Simulation summary

When Cd substituting for Zn in a sheet of ZnMoO4 (1 in 6) is calculated with LDA (remark: doubtful), the ionization energy is 7.86 eV.
We ran PBEsol on the Ga_i (q = 0) defect in Ga6AlAs6Sb (R3m) (42-atom cell) and found that its largest shift of a host atom is 0.155 Å.
When the Ge_Sn (q = 0) defect in SnGe11 (R3) (48-atom cell) is calculated with r2SCAN+SOC, the density of states within about 0.4 eV of the Fermi level is 0.039 states/eV per atom.
When the V_Ge (q = 0) defect (site 3 of 4) in Ge7Si (P-4m2) (32-atom cell, Si-rich) is calculated with PBEsol (remark: doubtful), the formation energy is 2.30 eV.
When the Sb_Si defect in ThSiSe (I4/mmm) (1 in 10) is calculated with r2SCAN, the lattice constant a is 4.039 Å, the lattice constant c is 17.65 Å, the mean distance from the doped site to its 8 nearest neighbours is 3.087 Å and the change in volume per atom is 1.281 %.
As measured, KLaS2 (R-3m) has an optical gap of 3.82 eV (at room temperature, from the photoluminescence excitation spectrum, on a lightly Eu-doped single crystal). We ran HSE06 on a (11-20)-oriented surface of KLaS2 (potassium lanthanum sulfide) (R-3m) (10.6 Å film) and found that its theoretical band gap is 3.08 eV.
We ran HSE06 on La4AlSbSeS (P-1) and found that its theoretical band gap is 0.00 eV.
We ran HSE06 on Zn10S2TeSe7 (P1) (far pair) and found that its theoretical widest gap near the Fermi level is 2.374 eV and its theoretical gap between filled and empty levels is 2.374 eV.
When CdZnS2(010) (Cm) (7.9 Å film) is calculated with HSE06, the theoretical band gap is 3.01 eV.
We ran LDA on the (010) surface of Li2TlCl3 (Immm) (12.8 Å film) and found that its electron affinity is 3.34 eV.
We ran rMS-RPBEl on a (100)-oriented surface of GaI2 (gallium(II) iodide) (C2) (20.6 Å film) (remark: doubtful: it includes the strain energy of another functional's geometry) and found that its surface energy is -0.03 J/m².
We ran PBEsol on the (001) surface of V11Mo (Immm) (12.6 Å film) and found that its work function is 4.85 eV.
We ran PBEsol on LaZr7Si4 (Immm) (close pair) and found that its density of states within about 0.4 eV of the Fermi level is 0.767 states/eV per atom and its interaction energy of the pair (negative for attraction) is -0.166 eV.
We ran Stillinger-Weber (force field) on CdHg4SeS3Te (C222) and found that its shear modulus (Hill average) is 21.57 GPa, its Young's modulus (Hill average) is 57.47 GPa, its highest zone-centre vibration of the computed cell is 352.4 cm⁻¹, its energy of mixing from CdHg4Se4Te and CdHg4S4Te in the I-4m2 structure is 0.103 meV/atom, its Poisson's ratio (Hill average) is 0.332 and its longitudinal speed of sound in a polycrystal is 3.394 km/s.
We ran HISS on Sc4Zr (I4/m) and found that its theoretical band gap is 0.00 eV.
When ZrIn2Ga (I4/mmm) is calculated with HSE06 (remark: doubtful: it includes the strain energy of another functional's geometry), the formation energy is -0.40 eV per atom.